compound, symmetry, system, functional, atomic volume [A^3/atom], experimental value
MgY2Co2, Immm, at 1.5 GPa, PET-OMat-S (machine-learned potential), 19, -
cubic Ti₃Ge, Pm3̄n, -, r²SCAN, 16, -
RbScGeCl6, P312, -, PBEsol, 31, -
orthorhombic CsYZnSe₃, Cmcm, -, PET-OMAD-S (machine-learned potential), 29, "volume = 29.82 Å³/atom (153 K, diffraction)"
cubic Zr₃Zn, Pm3̄m, -, HSE06, 21, -
Zn4N, Pm-3m, -, MACE-MPA-0 (machine-learned potential), 14, -
orthorhombic MgY₂Ni₂, Immm, at 1.5 GPa, PBEsol, 19, -
rhombohedral SrCa₃Rh₆Zn₂, R3m, -, PET-OMat-S (machine-learned potential), 19, -